First-principles data

formula, symmetry, case, method, net magnetization [μ_B/atom], measured
hexagonal LaCo5, P6/mmm, lattice parameters set to LaPt5 values, DFT-PBEsol, 1.32, unstrained LaCo5 (phase not stated): saturation moment per atom 1.18 μB (4.2 K)
rhombohedral ScLaBiFeO6, R3, +2.4% isotropic strain within the (0001) plane, DFT-HSE06, 0.50, -
triclinic Na2VMn2O7, P-1, -, DFT-r2SCAN, 0.58, -
tetragonal Sr2ZrVO6, P4/mmm, +1.5% isotropic strain within the (001) plane, DFT-HSE06, 0.10, -
rhombohedral PbFe2TiO6, R3, lattice parameters set to BaFe2TiO6 values, DFT-HSE06, 0.00, -
Ti6Co16SiAs6, Fm-3m, -, DFT-PBE, 0.00, -
monoclinic LiFeP2O7, P21, -, PBE+U, 0.00, -
spinel CuCr2Se4, -, +1.6% [001] uniaxial strain, DFT-PBE, 0.74, "unstrained CuCr2Se4 (Fd-3m): saturation moment per atom 0.7243 μB (single crystal, saturation magnetization)"
orthorhombic VNbO4, Pmma, ferromagnetic (010) planes stacked antiferromagnetically, DFT-PBEsol, 0.00, -
tetragonal MnCoPd3Pt3, P-4m2, lattice parameters set to MnCoPd3Ni3 values, DFT-r2SCAN, 0.91, -
monoclinic SrCoC2O6, C2/m, -, DFT-r2SCAN, 0.00, -
tetrataenite (NiFe), -, +1.5% isotropic strain within the (100) plane, DFT-r2SCAN, 1.74, "unstrained Fe0.5Ni0.5 (alloy, Fm-3m): saturation moment per atom 1.69 μB (experimental value quoted from Swartzendruber et al.)"